crystal, symmetry, system, method, remark, result, measured
NaTiF4, Pbcn, -, r2SCAN+U, -, theoretical least direct gap 2.35 eV, -
BiCdO2I, Cmcm, -, r2SCAN+rVV10, -, theoretical least direct gap 2.22 eV, "BiCdO2I (alloy, I4/mmm): band gap = 2.52 eV (nanostructure, optical absorption edge)"
NaCaScO3, C2, -, HSE06, -, theoretical least direct gap 5.79 eV, -
K4MgTe3O12, P1, -, HSE06, -, theoretical least direct gap 3.13 eV, -
CsAu, Cmcm, -, HSEsol, -, theoretical least direct gap 0.20 eV; density 7.05 g/cm³, "CsAu (CsCl type, Pm-3m): density = 7.065 g/cm³"
ordered Bi2Te1.5Se1.5, R-3m, -, HSE06, -, theoretical least direct gap 1.07 eV, -
Ba3Ho4O9, R3, -, HSE06, 4f levels left out, theoretical least direct gap 5.15 eV, -
Rb2NaCoH6, Fm-3m, -, GGA-PBE, -, theoretical least direct gap 1.19 eV, -
CaBi2Cl2, R-3m, -, r2SCAN+rVV10, -, theoretical least direct gap 0.83 eV, -
HfTa2O7, Ima2, -, GGA-PBE, -, theoretical least direct gap 3.04 eV, -
RbPbCl3, Amm2, -, HSE06, -, theoretical least direct gap 3.60 eV, -
Mg2BN2Br, C2/c, -, HSE06, -, theoretical least direct gap 5.09 eV, -
Na2AgBr3, P4/nmm, -, HSE06, -, theoretical least direct gap 2.78 eV, -
Cu3Ge4TcO12, R-3, -, r²SCAN, -, theoretical least direct gap 1.27 eV, -
ScHS, P4/nmm, -, HSEsol, -, theoretical least direct gap 0.53 eV; density 3.49 g/cm³; energy above competing phases 118 meV/atom, -
LuCuS2, Pnma, -, HSE06, -, theoretical least direct gap 2.78 eV, -
BaPtC2, P4/nmm, -, HSE06, -, theoretical least direct gap 1.39 eV, -
LiCd2GaS4, I-4, -, HSEsol, -, theoretical least direct gap 2.98 eV; density 4.09 g/cm³; energy above competing phases 5 meV/atom, -
Tl2PbZrS4, C2/c, -, HSE06, -, theoretical least direct gap 2.28 eV, -
Ba3GeO5, I4/mcm, spin polarisation off, r²SCAN, -, theoretical least direct gap 3.65 eV, -
CoFeO(PO4), C2/c, -, HSE06, -, theoretical least direct gap 2.78 eV; density 4.25 g/cm³, -
Rb3ZnP2H, Cm, -, HSE06, -, theoretical least direct gap 2.06 eV, -
Li2(BF4)F, I4_1/amd, -, HSE06, -, theoretical least direct gap 10.18 eV, -
As4S7, P-1, -, r2SCAN+D4, -, theoretical least direct gap 1.74 eV, -